crystal; space group; system; method; remark; result; experiment
NaCrSi2O6; C2/c; -; PBE+D3; -; "stiffness matrix element C33 272 GPa; stiffness matrix element C44 66.7 GPa; stiffness matrix element C66 95.7 GPa"; -
rutile-type CoF2; -; -; r²SCAN0; -; incompressibility 121 GPa; bulk modulus 104 GPa (at room temperature, by x-ray diffraction under pressure)
GaF3; No. 167; -; RPBE; -; calculated band-gap energy 4.39 eV; band gap 9.6 eV (rhombohedral)
α-MoO3; No. 62; -; revTPSS; it relaxed far from the starting structure; "unit cell dimension a 17.799 angstrom; unit-cell parameter b 3.703 angstrom; unit-cell parameter c 3.906 angstrom"; a = 13.856, b = 3.698, c = 3.962 Å (diffraction, on the paper's own axes)
YB4; No. 127; -; MS2; -; "unit cell dimension a 7.070 angstrom; unit-cell parameter c 4.012 angstrom"; a = 7.12, c = 4.04 Å (UB4 type)
α-BiNbO4; -; -; PBE0; -; ε_inf 5.04; -
zinc-blende CdS; -; -; revPBE; -; incompressibility 49 GPa; CdS (hexagonal, P63mc): bulk modulus 59 GPa (polycrystal, 293 K)
VAu2; No. 63; -; r²SCAN; -; binding energy per atom relative to free atoms 3.98 eV/atom; -
CaIrO3; Cmcm; -; revPBE+D3; -; average volume per atom 11.3 A^3/atom; volume 11.34 Å³/atom (298 K, diffraction)
montebrasite (LiAl(PO4)(OH)); -; -; DFT-LDA; -; ε_inf 2.81; -
L12 TaRh3; -; -; vdW-DF3-opt2; -; formation energy -0.62 eV/atom; -
Pb5Ge3O11; P3; -; revTPSS; -; average volume per atom 17.4 A^3/atom; volume 16.95 Å³/atom (298 K, diffraction)
CsGdHgSe3; No. 63; -; PBE+D3; in its own antiferromagnetic order; net magnetic moment μ 0.00 μ_B/atom; -
Ca4Al6WO16; I-43m; -; revTPSS; -; unit cell dimension a 9.414 angstrom; a = 9.29 Å (diffraction)
perovskite TbMnO3; -; -; GGA-PBEsol; -; highest phonon frequency as q → 0 including the nonanalytic term 675 cm⁻¹; -
A15 V3Ge; Pm-3n; -; BLYP; -; incompressibility 166 GPa; bulk modulus 170 GPa (300 K)
YbAgGe; No. 189; -; r²SCAN+D3; -; formation energy -0.59 eV/atom; -
rock-salt SrO; Fm-3m; -; DFT-LDA; -; formation energy -3.08 eV/atom; formation enthalpy -592 kJ/mol (NaCl type, 298 K)
tetragonal BiOBr; -; -; r²SCAN+D4; -; average volume per atom 21.2 A^3/atom; volume 20.64 Å³/atom (diffraction)
Ag3CuS2; I41/amd; on the r2SCAN structure; HSE06 with spin-orbit coupling; -; calculated band-gap energy 0.95 eV; optical gap 1.05 eV (jalpaite, I41/amd, optical reflectance)
Cd2SnO4; Pbam; on the r2SCAN structure; HISS; -; calculated min. direct gap 3.05 eV; -
grossular (Ca3Al2Si3O12); -; -; DFT-LDA; -; calculated min. direct gap 5.30 eV; -
Li2In2GeSe6; No. 9; on the r2SCAN+rVV10 structure; HSE06 with spin-orbit coupling; -; calculated band-gap energy 2.08 eV; band gap 2.3 eV
millerite (NiS); No. 160; -; vdW-DF-cx; -; formation energy -0.46 eV/atom; formation enthalpy -82 kJ/mol (millerite, 298.15 K)